Q: What does DFT-PBEsol give for FeZr₂N (#194)?
A: The volume is 14.3 Å³/atom.

Q: What does DFT-r2SCAN give for AuK₅P₂ (#166)?
A: The volume is 30.0 Å³/atom.
In the lab, AuK5P2 (P63/mmc) shows a volume of 32.18 Å³/atom (diffraction).

Q: What does DFT-PBEsol give for MoTa (#221)?
A: The volume is 16.3 Å³/atom.

Q: What does PET-MAD-S 1.6+D3(BJ) (machine-learned potential) give for C4Br2F6Te (C2/c) (at 3 GPa)?
A: The volume is 15.3 Å³/atom.

Task: estimate the PET-OMat-S (machine-learned potential) result for Al₂MgO₄ (#160) (under uniaxial strain of -3.6% in the [11-20] direction).
Answer: volume 9.6 Å³/atom
In the lab, unstrained Al2MgO4 (Fd-3m) shows a volume of 9.42 Å³/atom (diffraction).

Q: What does DFT-PBEsol give for CuNa₂Cl₃ (#139)?
A: The volume is 19.6 Å³/atom.

Q: What does DFT (LDA) give for CoRh₃ (#221) (remark: doubtful)?
A: The volume is 12.5 Å³/atom.

Q: What does DFT-r2SCAN give for Ge₂SiN₄ (#122) (under uniaxial strain of +2% in the [001] direction)?
A: The volume is 10.7 Å³/atom.

Q: What does DFT-PBEsol give for Bi₃Cd₄K (#123)?
A: The volume is 31.2 Å³/atom.

Q: What does DFT-HSE06 give for Nb₃VC₂N₂ (#156)?
A: The volume is 10.4 Å³/atom.

Task: estimate the MACE-MPA-0 (machine-learned potential) result for Sn₃Co₂Y₃ (#12) (biaxially strained by -1.5% in the (001) plane).
Answer: volume 22.0 Å³/atom

Task: estimate the MEAM (force field) result for Fe₆Mn (#12) (remark: not the ground state).
Answer: volume 11.9 Å³/atom

Q: What does DFT (LDA) give for C5H3Cl2HgI2N (C2/c)?
A: The volume is 17.9 Å³/atom.
Experiment gives it a volume of 19.44 Å³/atom (110 K, diffraction).

Q: What does DFT-PBEsol give for Ag₅Au (#12) (pressure: 16 GPa)?
A: The volume is 15.2 Å³/atom.

Task: estimate the DFT-PBEsol result for Ag₃Pt₄Mn₂Fe₃ (#10).
Answer: volume 14.4 Å³/atom

Task: estimate the DFT-PBEsol result for LaLuK2F8 (P4/mmm).
Answer: volume 15.7 Å³/atom

Task: estimate the LDA+SOC result for Tl₆Pd (#123).
Answer: volume 25.2 Å³/atom

Task: estimate the PET-OMat-S+D3(BJ) (machine-learned potential) result for BeNaKGeCl₆ (#146) (biaxially strained by +1% in the (0001) plane).
Answer: volume 27.5 Å³/atom

Task: estimate the OFR2 result for rocksalt NpP.
Answer: volume 22.1 Å³/atom

Task: estimate the DFT-PBEsol result for Al₆NiRu₅ (#65).
Answer: volume 12.9 Å³/atom

Task: estimate the DFT-r2SCAN result for Ga₁₀NiLa₂ (#139).
Answer: volume 18.9 Å³/atom

Task: estimate the DFT-PBEsol result for ZnCdGe₂As₄ (#82).
Answer: volume 23.7 Å³/atom

Task: estimate the DFT-PBEsol result for Sc2Te2Se (Immm).
Answer: volume 26.7 Å³/atom

Q: What does DFT-r2SCAN give for Au2Al2SeTe3 (C2)?
A: The volume is 28.6 Å³/atom.